Simulation summary

Crystal & Symmetry & lab value & Functional & Remark & Volume per atom [A^3/atom] \\
\hline
monoclinic HfO2 & P21/c & volume = 11.53 Å³/atom (diffraction) & DFT-PBE & - & 11.8 \\
KSi$_2$P$_3$ & C2/c & volume = 22.44 Å³/atom (296 K, diffraction) & RPBE & - & 23.9 \\
B19 TiPd & Pmma & TiPd (Pm-3m): volume = 16.08 Å³/atom (diffraction) & PET-OMATPES (a learned potential that was trained on r2SCAN), at its own relaxed structure and not DFT's & - & 15.4 \\
SnF$_4$ & I4/mmm & volume = 13.01 Å³/atom (diffraction) & BEEF-vdW & - & 14.9 \\
RbBiGeS4 & P21/c & volume = 27.41 Å³/atom (153 K, diffraction) & DFT-r2SCAN & - & 28.3 \\
Na2Mg(CO3)2 & R-3 & volume = 10.54 Å³/atom (diffraction) & vdW-DF2 & - & 10.9 \\
Ta$_5$Ge$_3$ & I4/mcm & - & DFT-PBE & - & 16.8 \\
Na2ZnGe2S6 & Cc & volume = 22.68 Å³/atom (293 K, diffraction) & r2SCANh & - & 23.3 \\
Ru2MnGe & Fm-3m & - & vdW-DF-cx & - & 13.1 \\
C15 LaRh$_2$ & - & volume = 18.63 Å³/atom (diffraction) & DFT-HSE06 & - & 18.4 \\
spinel ZnGa$_2$O$_4$ & - & - & DFT-PBEsol & - & 10.4 \\
Ag2MoI4O14 & C2/c & volume = 14.80 Å³/atom (293 K, diffraction) & DFT-PBEsol & - & 14.1 \\
Tl$_2$TeBr$_6$ & P4/mnc & volume = 33.10 Å³/atom (diffraction) & PBE+D3 & D3 may have made this false & 34.5 \\
CsCl-type HfCo & - & volume = 15.84 Å³/atom (diffraction) & r2SCANh & - & 16.2 \\
B$_4$C & Cm & - & optB88-vdW & - & 7.3 \\
CeRu2Si2 & I4/mmm & volume = 17.15 Å³/atom (diffraction) & DFT-r2SCAN & - & 17.1 \\